Calculated properties

[DFT-PBEsol] trigonal ordered HgS0.5Te0.5 in P3m1 (remark: without LO-TO splitting): highest-frequency Γ mode without LO–TO splitting = 240 1/cm
[DFT-PBE] monoclinic Zn2SO4 in P2/c: a-axis lattice constant = 5.548 Å, unit-cell edge length b = 4.511 Å, length of lattice vector c = 8.313 Å, theoretical density = 3.640 g cm⁻³, nearest-neighbor distance averaged over all atoms = 1.673 Å, lattice parameter β (conventional cell) = 95.94 degrees
[DFT (LDA)] antifluorite Na2Se, biaxially strained by +2% in the (110) plane: effective mass of electrons = 0.21 mₑ
[DFT (LDA)] trigonal ordered SnS1.25Se0.75 in P3m1, biaxially strained by -4.5% in the (0001) plane: elastic strain energy = 47.71 meV/atom, average in-plane stress (tensile positive) = -7.970 GPa
[DFT-PBE] trigonal HfSiO4 in P-3m1, at a pressure of 0.5 GPa: effective mass of electrons = 0.79 mₑ
[PET-OMAD-S (machine-learned potential)] Sn3C2Ge in P3m1: formation energy from the elements = 0.7 eV atom⁻¹
[PW91] hexagonal LaLuO3 in P6_3/mmc, at a pressure of 4 GPa: theoretical smallest direct gap = 3.372 eV; vs experiment: LaLuO3 (Pnma): optical gap 5.6 eV (at an unstated temperature, on a single crystal)
[SevenNet-0 (machine-learned potential)] orthorhombic Nb2CN in Imma: energy per atom referenced to the P4/mmm atomic arrangement = -4.411 meV/atom